First-principles data

CrGeO2 (R-3m, rhombohedral)
functional: r2SCAN
formation energy: -1.7 eV/atom

TiNi (P2_1/m, monoclinic)
functional: r2SCAN
remark: doubtful
density of states within about 0.4 eV of the Fermi energy: 0.707 states/eV per atom

ScRh2NiB (P4/mmm)
functional: OFR2
remark: doubtful: it includes the strain energy of another functional's geometry
formation energy: -0.7 eV/atom

Ti2Zr2TeSSe6 (Pm, monoclinic), superlattice, 1/1 stacking
functional: LDA
remark: doubtful: it includes the strain energy of another functional's geometry
formation energy: -1.2 eV/atom

Ni2PtCoIr4 (P-4m2, tetragonal), superlattice, 2/2 stacking
functional: HSE12s+SOC
computed VBM–CBM gap: 0.0 eV

WRuO4 (P-42_1m, tetragonal), superlattice, 2/2 stacking
functional: LDA
remark: doubtful: it includes the strain energy of another functional's geometry
formation energy: -2.0 eV/atom

CdY3N (P4/mmm, tetragonal)
functional: PET-OMat-S (machine-learned potential)
VRH shear modulus G: 37.69 GPa
VRH-averaged elastic modulus E: 94.87 GPa
C11: 109.7 GPa
C12: 37.17 GPa
C13: 49.15 GPa
C33: 99.43 GPa

Ga2Pt4VZr (P-3m1, trigonal), superlattice, 2/2 stacking
functional: r2SCAN
Debye temperature from elastic wave velocities: 251.5 K

Si2Ge2N4SO (Cm), 2 + 2 superlattice
functional: PBEsol
electron band mass: 0.39 m_0

W2Nb2C3 (C2/m, monoclinic)
functional: r2SCAN
density of states within about 0.4 eV of the Fermi energy: 0.366 states/eV per atom

CuZr4P (P4/mcc, tetragonal)
functional: PBEsol
computed VBM–CBM gap: 0.0 eV

Cu4Rh (I4/m, tetragonal)
functional: r2SCAN
average volume per atom: 12 Å³ per atom

Re2AlGaSi2 (P21/m), 2 + 2 superlattice
functional: BLYP
remark: doubtful
electron band mass: 0.65 m_0

CdMgTe2 (P4/mmm, tetragonal)
functional: r2SCAN
lattice constant a: 4.258 Å
cell parameter along the c axis: 6.037 Å
ρ_calc: 5.946 g/cc
mean NN distance: 3.011 Å
average distance from Te to its 6 nearest neighbors: 3.013 Å

Pt4RhCo (Cmmm, orthorhombic), superlattice, 1/1 stacking
functional: PBEsol
computed VBM–CBM gap: 0.0 eV

InAu2Zr3 (P4/mmm, tetragonal)
functional: r2SCAN
formation energy: -0.5 eV/atom

LaAsTe (Pnma, orthorhombic)
functional: r2SCAN
ρ_calc: 6.471 g/cc
mean NN distance: 2.986 Å
lattice constant a: 18.95 Å
b: 4.203 Å
cell parameter along the c axis: 4.401 Å
average distance from La to its 9 nearest neighbors: 3.283 Å
measured: a = 7.835, b = 4.172, c = 10.299 Å (153 K, diffraction, on the paper's own axes)

dimanganese nitride (Pnnm, orthorhombic)
functional: HSE06
net magnetic moment μ: 1.8 Bohr magnetons per atom

AgLi4 (I4/m, tetragonal)
functional: PET-MAD-S 1.6 (machine-learned potential)
average volume per atom: 17 Å³ per atom

Pd2Ni2Si (Cmmm, orthorhombic), superlattice, 1/1 stacking
functional: SOGGA
reflectance (589 nm): 58.15 %
optical constant n at 589 nm: 2.500
k at 589 nm: 3.412
optical constant n at 193 nm: 1.329
k at 193 nm: 1.743

MgSnSbAs (Cc)
functional: PBEsol
formation energy: -0.2 eV/atom

SrYO2I (I4mm)
functional: r2SCAN
formation energy: -3.1 eV/atom

PtMg2Ba (Cmcm, orthorhombic)
functional: HSE06
density of states within about 0.4 eV of the Fermi energy: 0.476 states/eV per atom

Ga2CuAgSe2Te2 (C2, monoclinic)
functional: r2SCAN
average volume per atom: 26 Å³ per atom

L12 trinickel silicide
functional: PBEsol+DMFT
computed VBM–CBM gap: 0.0 eV
measured: band gap = 0 eV (metallic, no gap)

NiCuRh4W2 (P4/nmm, tetragonal), superlattice, 2/2 stacking
functional: PBEsol
average volume per atom: 13 Å³ per atom

BiPbSnSbO4Cl2 (Amm2, orthorhombic), superlattice, 1/1 stacking
functional: PBEsol
computed VBM–CBM gap: 1.8 eV

ReLaRb2N4 (I-4, tetragonal)
functional: HSE06
computed VBM–CBM gap: 2.9 eV

RhNa2SbSe4 (P2/m, monoclinic), superlattice, 1/1 stacking
functional: PBEsol
VRH shear modulus G: 21.61 GPa
VRH-averaged elastic modulus E: 55.82 GPa
Hill-averaged Poisson ratio: 0.291
v_L (polycrystal): 3.694 km s⁻¹
v_t (polycrystal): 2.005 km s⁻¹
Debye temperature from elastic wave velocities: 235.4 K

cubic SrF2 (Fm-3m)
functional: HSE06
average volume per atom: 16 Å³ per atom
measured: volume = 16.26 Å³/atom (diffraction)

B19 AuTi (Pmma, orthorhombic)
functional: AM05
density of states within about 0.4 eV of the Fermi energy: 1.124 states/eV per atom
spin polarisation in the vicinity of the Fermi level: 4.65 %
largest local spin magnetic moment μ_spin: 0.313 Bohr magnetons
measured: ordered moment = 0.15 μB (orthorhombic Pmma, for Ti, neutron diffraction)

MnAsTe2 (R-3m, rhombohedral), superlattice, 2/2 stacking
functional: r2SCAN
remark: doubtful: it includes the strain energy of another functional's geometry
formation energy: -0.1 eV/atom